{"formula": "BBaFO3Zn", "sg": "P-6", "experiment": "volume = 13.59 Å³/atom (diffraction)", "xc": "r2SCAN", "cell volume per atom [Å³ per atom]": 14}
{"formula": "F6GaLiSn", "sg": "Pc", "xc": "PBEsol", "cell volume per atom [Å³ per atom]": 14}